Simulation summary

1. Hf$_3$Ni$_3$Bi$_4$ (I-43d): r²SCAN formation energy -0.24 eV per atom
2. Ni$_3$GeH (Pm-3m): r²SCAN volume 9.3 Å³ per atom
3. Mn$_3$Fe (P-3m1): PBE shear modulus 95 GPa, Young's modulus 217 GPa
4. AuBi$_2$I (R-3m): r²SCAN calculated band gap 0.00 eV
5. BaY$_2$NiO$_5$ (Immm): r2SCAN+U volume 13.7 Å³ per atom [measured: volume 13.63 Å³/atom (diffraction)]
6. Zn3BeS4 (I-42m): r2SCAN+rVV10 density 3.85 g/cm³, energy above competing phases 10 meV/atom, cohesive energy 3.68 eV/atom
7. Cs$_2$HgMnCl$_6$ (Fm-3m), pair: Hg Mn: a learned potential cost of the cheapest exchange of two atoms by a learned potential -0.11 eV, height of the lowest other order in a small cell by a learned potential -12 meV per atom
8. TlOCl (Pmmn): optB86b-vdW density 6.61 g/cm³, energy above competing phases 8 meV/atom
9. BiSeCl (Pnma): r2SCAN+rVV10 volume 27.9 Å³ per atom
10. potassium tetraiodozincate (K$_2$ZnI$_4$) (P2$_1$/m): PBE volume 44.4 Å³ per atom
11. ordered WTe$_{1.5}$Se$_{0.5}$ (P-1): r2SCAN+rVV10 volume 25.4 Å³ per atom
12. LiLa$_2$BiO$_6$ (P2$_1$/c): r²SCAN formation energy -2.57 eV per atom